Computed values

At the PBEsol level, O7 Os2 Sb2 (Fd-3m) shows a cell volume per atom of 11.9 Å3/atom.

According to r²SCAN, Ir1 Mo4 Nb2 Pt1 (Pm) (+1.6% [010] uniaxial strain, lateral dimensions fixed) has an electronic density of states near the Fermi level (within about 0.2 eV) of 1.033 states/eV per atom, a total energy per atom referenced to zero strain of 5.846 meV atom⁻¹ and a tension-positive uniaxial stress of 7.345 GPa.

At the SCAN level, Ba2 O6 Pa1 Y1 (Fm-3m) (2.5 GPa) shows a theoretical Eg^dir of 4.052 eV.

According to PBEsol, rock-salt stannous telluride has a bulk modulus K of 47 GPa. As measured, it has a bulk modulus of 45.7 GPa (cubic, single crystal, 80 K, from single-crystal elastic constants).

According to r²SCAN, Ge3 Ni2 Pd2 Si1 (Pm) has an electronic density of states near the Fermi level (within about 0.2 eV) of 0.284 states/eV per atom.

At the PBE level, a nanosheet of As4 S3 Se3 (ε = +2% along the shortest lattice translation, zero transverse strain) (remark: doubtful) shows a valence band maximum below the vacuum level of 5.67 eV.

According to PET-OMat-S (machine-learned potential), Mn3CoB4 (Pm) has a lowest Γ-point phonon frequency excluding acoustic modes (imaginary reported as negative) of 203.4 cm-1.

At the PBEsol level, Al1 Bi2 In1 (R-3m) shows a cell volume per atom of 27.8 Å3/atom.

According to PET-OMat-S (machine-learned potential), P1 Sb1 Sn1 Zn1 (Pmm2) has a ΔEf of -0.08 eV per atom.

At the Stillinger-Weber (force field) level, S5 Te1 Zn6 (Cm) shows a cell volume per atom of 21.4 Å3/atom.

According to vdW-DF-cx, Hf2 Se10 Ta2 Ti1 (P3m1) has a cell volume per atom of 22.8 Å3/atom.

According to MACE-MPA-0 (machine-learned potential), Co4 Pd1 Si10 (I4/mmm) has a lowest Γ-point phonon frequency excluding acoustic modes (imaginary reported as negative) of 77.07 cm-1.

At the PW91 level, Ag1 In5 S8 (F-43m) (+1% equibiaxial strain in (001)) shows a cell volume per atom of 24.2 Å3/atom.

At the rigid-ion Morse (force field) level, Ba2 O5 Zn3 (Immm) (4 GPa) shows a cell volume per atom of 13.5 Å3/atom.

At the PET-MAD-S 1.6 (machine-learned potential) level, In2 Mg5 (C2/m) (+2% equibiaxial strain in (100)) (remark: doubtful) shows a total energy per atom referenced to zero strain of 4.365 meV atom⁻¹ and a mean biaxial stress (tension positive) of 1.494 GPa.

At the PBEsol level, Br3 Cl1 Na2 Pd1 (Amm2) shows a theoretical band gap of 0.75 eV.

At the MACE-MPA-0 (machine-learned potential) level, Hg2CuTi-type Ti2CoSi (biaxially strained by +2% in the (001) plane, cell otherwise fixed) shows a total energy per atom referenced to zero strain of 10.35 meV atom⁻¹ and a mean biaxial stress (tension positive) of 5.853 GPa.

At the HSE06@PBE level, Ge1 O4 Si1 (I-4) (+0.75% equibiaxial strain in (001)) shows a theoretical Eg^dir of 6.546 eV.

At the PBE level, Ir1 Mo1 (Pm-3m) shows a cell volume per atom of 15.6 Å3/atom. When Ir1 Mo1 (Pmma) is measured, the volume is 14.64 Å³/atom (diffraction).

At the PBE level, Cd1 Mg1 Se3 Zn1 (P3m1) shows a hole effective mass (harmonic mean over directions) of 0.299 m₀, a shear modulus (VRH average) of 17.92 GPa, a Young's modulus (Voigt–Reuss–Hill average) of 47.79 GPa, an elastic stiffness c11 of 75.26 GPa and an elastic stiffness c12 of 34.61 GPa.

At the LDA level, Al3 Ga1 N4 (P-43m) shows a lowest Γ-point phonon frequency excluding acoustic modes (imaginary reported as negative) of 248.2 cm-1, a ⟨ε∞⟩ of 4.792, an orientationally averaged refractive index in the long-wavelength limit of 2.189 and a signed birefringence (nε − nω) of 0.000.

At the r²SCAN level, MgO (Fm-3m) shows a shear modulus (VRH average) of 138.1 GPa, a Young's modulus (Voigt–Reuss–Hill average) of 326.6 GPa, an elastic stiffness c11 of 321.0 GPa, an elastic stiffness c12 of 96.32 GPa and an elastic stiffness c44 of 158.6 GPa. In the lab, it shows a shear modulus of 132 GPa (298 K), a Young's modulus of 294.7 GPa (ceramic, 298 K, sample density 3.506 g/cm3), a C11 of 289 GPa (rock-salt), a C12 of 95.1 GPa (293 K) and a C44 of 154.6 GPa (rock-salt, single crystal, 293 K).

According to PBEsol, Cd1 Hg3 Se6 Zn2 (P3m1) has a cell volume per atom of 26.6 Å3/atom.

At the WC level, TaTiO4 (Cmmm) shows an electronic density of states near the Fermi level (within about 0.2 eV) of 0.532 states/eV per atom, a near-EF spin polarization of 50.53 % and a maximum spin magnetic moment on a single atom of 0.457 μB.